DFT results

At the GGA-PBE level, Ga$_{2}$MgY$_{2}$ (space group P4/mbm) shows an average volume per atom of 23.5 Å³ per atom. According to GGA-PBE, AuC$_{6}$Cs$_{2}$ (space group P$\bar{3}$m1) has an average volume per atom of 20.1 Å³ per atom. According to GGA-PBE, NiSi$_{3}$Ta$_{3}$W$_{2}$ (space group Amm2) has an average volume per atom of 14.9 Å³ per atom. According to r²SCAN, Li3PH(BH4) (space group Cm) has an average volume per atom of 10.6 Å³ per atom. At the vdW-DF3-opt2 level, KOTl (space group C2/m) shows an average volume per atom of 23.1 Å³ per atom. Experimentally, KOTl (C2/m) has a volume of 23.41 Å³/atom (diffraction). According to r2SCAN+rVV10, KMn$_{2}$SbSe (space group Cmcm) has an average volume per atom of 26.4 Å³ per atom. According to r2SCAN+rVV10, In$_{2}$Mg$_{2}$Pd (space group I4/mmm) has an average volume per atom of 20.3 Å³ per atom. According to GGA-PBEsol, As$_{2}$C$_{2}$TcTi$_{3}$ (space group P3m1) has an average volume per atom of 12.8 Å³ per atom. According to r²SCAN, thortveitite-type cadmium pyrovanadate has an average volume per atom of 14.1 Å³ per atom. When Cd2V2O7 (P-1) is measured, the volume is 12.79 Å³/atom (296 K, diffraction). At the r²SCAN level, Bi$_{2}$Cs$_{2}$O$_{11}$Re$_{2}$ (space group P3) shows an average volume per atom of 22.4 Å³ per atom. According to r2SCAN+rVV10, ClGeI (space group P3m1) has an average volume per atom of 30.1 Å³ per atom. According to r²SCAN, half-Heusler LiMgSb has an average volume per atom of 24.1 Å³ per atom. At the r²SCAN level, CuP$_{2}$ScZn (space group P3m1) shows an average volume per atom of 16.2 Å³ per atom. At the r²SCAN level, ErScO$_{3}$ (space group R-3, #148) shows an average volume per atom of 12.8 Å³ per atom. At the r²SCAN level, MoS$_{2}$Ti (space group P$\bar{6}$m2) shows an average volume per atom of 14.6 Å³ per atom. At the r2SCAN+rVV10 level, Mg2SbN (space group P63/mmc) shows an average volume per atom of 16.5 Å³ per atom. At the r²SCAN level, LuThP$_{2}$ (space group P4/mmm, #123) shows an average volume per atom of 23.5 Å³ per atom. According to GGA-PBEsol, As$_{2}$KSnZn$_{4}$ (space group P4/mmm) has an average volume per atom of 21.9 Å³ per atom. At the r2SCAN+rVV10 level, In7Te10 (space group R32) shows an average volume per atom of 36.3 Å³ per atom. As measured, it has a volume of 35.52 Å³/atom (diffraction). At the r²SCAN level, tungsten hemiboride (W$_{2}$B) (space group I4/mcm) shows an average volume per atom of 12.3 Å³ per atom. As measured, it has a volume of 12.26 Å³/atom (diffraction). According to GGA-PBE, In$_{3}$Li (space group P6$_{3}$/mmc) has an average volume per atom of 24.2 Å³ per atom. According to HSE, AlCuS$_{4}$Zn$_{2}$ (space group I$\bar{4}$2m) has an average volume per atom of 19.3 Å³ per atom. At the r²SCAN level, B$_{6}$S$_{12}$SnSr$_{2}$ (space group Cc) shows an average volume per atom of 22.3 Å³ per atom. According to GGA-PBEsol, As3P (space group R3m) has an average volume per atom of 19.6 Å³ per atom. According to HSE, BaGa$_{4}$O$_{8}$Pb (space group Imm2) has an average volume per atom of 14.9 Å³ per atom. According to r²SCAN, CdF$_{6}$LiSc (space group P$\bar{3}$1c) has an average volume per atom of 12.6 Å³ per atom. At the r²SCAN level, Ca2Au2Bi (space group Cmmm) shows an average volume per atom of 25.3 Å³ per atom. According to r²SCAN, BiPb$_{3}$ (space group Cmcm) has an average volume per atom of 32.0 Å³ per atom. According to r2SCAN+rVV10, Cl$_{2}$O$_{5}$Zr (space group P4bm) has an average volume per atom of 17.5 Å³ per atom. According to HSE, rutile titania (space group P4$_{2}$/mnm) has an average volume per atom of 10.3 Å³ per atom. Measurements on it find a volume of 10.38 Å³/atom (diffraction). At the rev-vdW-DF2 level, F$_{6}$Hg$_{2}$Sn (space group P$\bar{1}$) shows an average volume per atom of 16.9 Å³ per atom. According to r2SCAN+rVV10, Mg3ZnTa2O9 (space group P3c1) has an average volume per atom of 10.7 Å³ per atom.